tetragonal TaFe4Ni5Al2 (P4/mmm) was studied in DFT-PBE, where its a-axis length equals 3.573 angstrom and its unit-cell parameter c equals 11.19 angstrom. Within DFT-PBEsol, trigonal MgGeN2 (P3m1) is found to have an a-axis length of 3.209 angstrom, a unit-cell parameter c of 5.369 angstrom, a ρ_calc of 4.333 g/cm^3, a mean nearest-neighbor separation of 1.875 angstrom, a minimum first-shell distance around Ge of 1.758 angstrom and a largest Ge–ligand distance in the first coordination shell of 1.758 angstrom. Experimentally, MgGeN2 (Pna21) has a density of 4.41 g/cm³ (X-ray density, X-ray powder diffraction). paraelectric LiNbO3 was studied in DFT-PBEsol, where its a-axis length equals 5.182 angstrom, its unit-cell parameter c equals 13.65 angstrom, its ρ_calc equals 4.641 g/cm^3 and its mean nearest-neighbor separation equals 1.970 angstrom. In the lab, it shows a = 5.138, c = 13.499 Å (diffraction). In the lab, LiNbO3 (R3c) shows a density of 4.7 g/cm³ (single crystal, Li-deficient). Within DFT-PBE, rhombohedral KYS2 (R-3m) is found to have an a-axis length of 4.048 angstrom, a unit-cell parameter c of 22.06 angstrom, a ρ_calc of 3.058 g/cm^3 and a mean nearest-neighbor separation of 2.877 angstrom. As measured, it has a = 4.022, c = 21.85 Å (α-NaFeO2 type). Hf2Ti2AlN3 (P-3m1) (at 4 GPa) was studied in DFT-PBEsol, where its a-axis length equals 3.055 angstrom, its unit-cell parameter c equals 23.82 angstrom, its ρ_calc equals 8.996 g/cm^3, its mean nearest-neighbor separation equals 2.225 angstrom, its minimum first-shell distance around Ti equals 2.071 angstrom and its largest Ti–ligand distance in the first coordination shell equals 2.141 angstrom. Within DFT-PBE, tetragonal NaLi2F3 (I4/mmm) is found to have an a-axis length of 3.096 angstrom, a unit-cell parameter c of 12.76 angstrom, a ρ_calc of 2.550 g/cm^3, a mean nearest-neighbor separation of 2.011 angstrom, a minimum first-shell distance around Na of 2.189 angstrom and a largest Na–ligand distance in the first coordination shell of 2.243 angstrom. Within DFT-PBE, trigonal Ag5Hg (P3m1) is found to have an a-axis length of 3.016 angstrom, a unit-cell parameter c of 28.61 angstrom, a ρ_calc of 10.90 g/cm^3 and a mean nearest-neighbor separation of 2.921 angstrom. T′-La2CuO4 (I4/mmm) (+1.2% uniaxial strain along [110]) was studied in DFT-PBEsol, where its a-axis length equals 3.982 angstrom, its unit-cell parameter c equals 12.47 angstrom, its ρ_calc equals 6.810 g/cm^3, its mean nearest-neighbor separation equals 2.202 angstrom, its minimum first-shell distance around La equals 2.360 angstrom and its largest La–ligand distance in the first coordination shell equals 2.360 angstrom. In the lab, unstrained La2CuO4 (Cmce) shows a density of 7.03 g/cm³ (single crystal, annealed in N2). In the lab, unstrained La2CuO4 (K2NiF4 type, I4/mmm) shows a = 3.79, c = 13.19 Å (oxygen excess delta, non-superconducting).